DFT results

MS1 gives Ge substituting for Sb (next to 4 Ga) in GaAlAsSb (P3m1) (1 in 9) a computed energy separation between the highest filled and lowest empty states of 0.000 eV. SevenNet-0 (machine-learned potential) gives the (100) surface of BaCa2Au2 (I4/mmm) (7.2 Å film) a γ_surf of 0.29 J/m^2. PBEsol gives the (010) surface of Ga6P5Sb (Cm) (11.7 Å film) a computed Eg of 0.50 eV. r2SCAN+SOC gives MoZr5Hf2C4N4 (Cm) (far pair) (remark: doubtful: it includes the strain energy of another functional's geometry) an energy change ΔE on forming the pair from isolated defects of 0.586 eV. r2SCAN gives the (100) surface of InGa3 (I4/mmm) (8.1 Å film) a γ_surf of 0.51 J/m^2. B1WC gives gallium diiodide (Cm) a computed largest Eg near the Fermi energy of 3.171 eV and a computed energy separation between the highest filled and lowest empty states of 3.171 eV. HSE06 predicts that a neutral silicon self-interstitial in ordered Ge0.125Si0.875 (C2/m) (48-atom cell, Ge-rich) (remark: doubtful: it includes the strain energy of another functional's geometry) has an E_form of 4.42 eV. PET-OMat-S (machine-learned potential) gives a neutral zinc self-interstitial in Zn2CaRb2Se4 (C2/m) (36-atom cell, from the pure elements) an E_form of 1.65 eV. HSE06 gives a cerium atom occupying a tantalum lattice site (3-fold site) in ε-tantalum nitride (P-62m) (1 in 18) a substitution energy of 0.97 eV. SevenNet-l3i5 (machine-learned potential) predicts that the (110) surface of Al2NiTa (P4/mmm) (10.0 Å film) has a γ_surf of 1.78 J/m^2. PBEsol gives PtCuGa4 (P4/mmm) (remark: without LO-TO splitting) a highest phonon wavenumber at q = 0 (without LO–TO splitting) of 218 cm-1. Experiment gives BiAgOS (P4/nmm) a band gap of 1.5 eV (tetragonal ZrSiCuAs type, powder, diffuse reflectance UV-Vis). r2SCAN+D3(BJ) predicts that BiAgOS (P4/nmm) has a computed Eg of 0.91 eV.